[PBEsol] HgP₂ (112̄0) in P6₃/mmc, 8.2 Å film: computed energy gap = 0.00 eV
[HISS+SOC] ordered AlP₀.₅As₀.₅, (110) slab, about 8 Å thick, with Sb for the outermost As: E_vac − E_VBM = 6.06 eV
[BEEF-vdW] Ir₄Al, (100) slab, about 9 Å thick ({310} on the underlying cubic axes), with Co for the outermost Ir: net magnetization = 0.31 Bohr magnetons per atom
[LDA] Ag₂Cu₇ (110) in I4/mmm, 5.8 Å film: work function φ = 4.99 eV
[BEEF-vdW] MgO in Fm-3m, Hf substituting for Mg, 1 in 27: total magnetization of the cell = 1.926 Bohr magnetons, largest single-site spin moment (m_max) = 1.159 Bohr magnetons
[HSE06] V₂CoPd (110) in P4/mmm, 3.7 Å film: computed energy gap = 0.00 eV
[PBEsol] Cd₂GeAs₄ in Pnma, Li_Cd, 1 in 8 (remark: doubtful): computed energy of the lowest unoccupied state relative to the highest occupied state = 0.000 eV
[HSE06+D3] Hf4SSe6Te in Cm: avg. interlayer spacing = 6.421 angstrom
[optB88-vdW] ScSbTe in Pnma, (010) surface, 6.1 Å film: DOS within ~0.2 eV of EF = 0.603 states/eV per atom
[HSEsol+SOC] CaY₂Cu (110) in P4/mmm, 4.9 Å film: DOS within ~0.2 eV of EF = 0.521 states/eV per atom
[r2SCAN] CsK2Cr3Te6 in C2/m: ΔHf = -0.79 eV atom⁻¹
[r²SCAN+rVV10] LN-type ZnTiO₃, Ca_Ti, 1 in 8: total magnetization of the cell = 2 Bohr magnetons, largest single-site spin moment (m_max) = 0.198 Bohr magnetons
[HSE06+D3(BJ)] Zr₂TiSe₆ in P3̄m1, vanadium replacing Zr, 1 in 8: total magnetization of the cell = 1 Bohr magnetons, largest single-site spin moment (m_max) = 1.664 Bohr magnetons
[r2SCAN] YScPd₂ (110) in Fm3̄m, 9.5 Å film: average nearest-neighbour interatomic distance = 2.756 angstrom, extent of the slab's atomic coordinates along the surface normal = 7.727 angstrom, minimum atomic pair distance r_min = 2.700 angstrom
[r2SCAN] ordered Mg₀.₅Hg₀.₅Se in Pmn2₁, Oᵢ⁰, 32-atom cell, from the pure elements: formation energy E_f = -0.80 eV
[PET-OMat-S (machine-learned potential)] Co2Pt2Ni4Si3Ge in I4mm: ΔHf = -0.45 eV atom⁻¹
[rev-vdW-DF2] MoVPt2Se8 in P2: computed energy gap = 0.00 eV
[HSE06+D3] AgCoCl3 in Cmc21, sheet, 2 layers (remark: not the ground state): net magnetization = 0.60 Bohr magnetons per atom
[LDA] Bi2S3 in R-3c: ΔHf = -0.34 eV atom⁻¹ [experimental value: Bi2S3 (Pnma): formation enthalpy -143.1 kJ/mol, or -0.2966 eV/atom (298 K, tabulated standard enthalpy of formation)]
[r2SCAN] GaIn₄AsPSb₃ in Pm: density = 5.415 g/cm³, average nearest-neighbour interatomic distance = 2.641 angstrom, a-axis length = 7.630 angstrom, unit-cell edge length b = 4.442 angstrom, c-axis lattice parameter = 18.27 angstrom, lattice angle β of the conventional cell = 97.82 deg
[PBEsol+D3(BJ)] ordered AlP₀.₆Sb₀.₄ in Imm2 (remark: doubtful: it includes the strain energy of another functional's geometry): ΔHf = -0.28 eV atom⁻¹
[GLLB-SC] Na₂TlNbO₄ in I4̄2m: computed maximum gap around the Fermi energy = 6.064 eV, computed energy of the lowest unoccupied state relative to the highest occupied state = 6.064 eV
[HSE06] wurtzstannite Cu₂MnGeSe₄: computed maximum gap around the Fermi energy = 1.070 eV, computed energy of the lowest unoccupied state relative to the highest occupied state = 1.070 eV, largest single-site spin moment (m_max) = 4.506 Bohr magnetons [experimental value: band gap 1.48 eV]
[PET-OMat-S (machine-learned potential)] Au5Cu4Ge in P4/mmm, (110) surface, 6.6 Å film: surface formation energy = 0.89 J m⁻²